1. Lu2Th(CN2)5 (Pmmm), (010) surface: r2SCAN (remark: may be polar) surface formation energy 1.4 J m⁻²
2. KAlAs₂S₅ (P1): r2SCAN magnetic moment 0.0 μB/atom
3. Sr3NTe (Pm-3m), (210) surface: r2SCAN work function 2.8 eV
4. Th₃Ni₃Sb₄ (I4̄3d): r²SCANh computed band gap E_g 1.2 eV
5. Li₂Sr₂GaAlN₄ (P1̄): an estimate of Ce³⁺'s light (r²SCAN+U ΔSCF and a learned potential's force constants, scaled to measurement) estimated Ce³⁺ 5d→4f emission energy 1.54 eV
6. Co₂CuIn₇ (I4/mmm): r²SCAN+rVV10 volume 20 Å³ per atom
7. ZnPt3O7 (R-3): r2SCAN ρ 9.60 g/cc, E_hull (compound itself excluded from the hull) 44 meV per atom, E_coh per atom 4.26 eV per atom
8. HgCd4S5 (R3m): HSE06+D3 computed E_g^dir 1.58 eV, computed electronic band gap E_g with SOC included 1.57 eV, ρ 5.48 g/cc, E_hull (compound itself excluded from the hull) 4 meV per atom [expt.: HgCd4S5 (phase not stated): density 5.492 g/cm³ (orthorhombic, calculated from X-ray cell)]
9. Y₅Ge₃C (P6₃/mcm): r2SCAN ρ 5.52 g/cc, E_hull (compound itself excluded from the hull) 34 meV per atom, E_coh per atom 5.29 eV per atom, N(E_F) 0.70 per eV per atom
10. MgGeO₃ (magnesium metagermanate) (Pnma): r²SCAN+rVV10 bulk modulus K 137 GPa [expt.: bulk modulus 229 GPa (perovskite)]
11. Li₈Sr₃Ca₃CuP₃N₁₂ (P2₁), gap: HSE06, wavelength: 589, thickness: 500: r²SCAN with independent particles and HSE06's gap, where absorption reaches 1 per μm (remark: 0.42 eV above the gap) absorption onset (α = 1 μm⁻¹) 3.60 eV
12. ordered GeSe₀.₇₅S₀.₂₅ (Pmn2₁): HSE06 N_v*K* for holes (HSE06) 4.6, hole mass m_h along the lowest-mass direction with the HSE06 hybrid functional 0.21 m0, largest principal hole effective mass (HSE06) 3.53 m0, smallest HSE06-calculated vertical energy distance from the hole band to the next band near the VB edge 0.00 eV, assured HSE06 complexity factor for holes 4.6, assured hole density-of-states effective mass (HSE06) 1.13 m0
13. RhTa7Nb7ReO40 (Cm): r²SCANh volume 18 Å³ per atom
14. Cu3TaTeS3 (R3m), Ni on Cu's site: r²SCAN, against HSE06's band edges donor transition level below the conduction band minimum 2.10 eV, dopant acceptor ionisation energy from the valence-band edge 1.32 eV, deepest defect level measured from the nearest band edge 1.11 eV
15. Nb2PdSe6 (P21/c): r²SCAN+rVV10 sliding energy barrier 1.25 meV Å⁻², interlayer sliding barrier (at the harder gap if there are two) 1.25 meV Å⁻²
16. RbNaDy₂O₄ (P6₃/mmc): PBEsol (remark: 4f moments left out) magnetic moment 0.0 μB/atom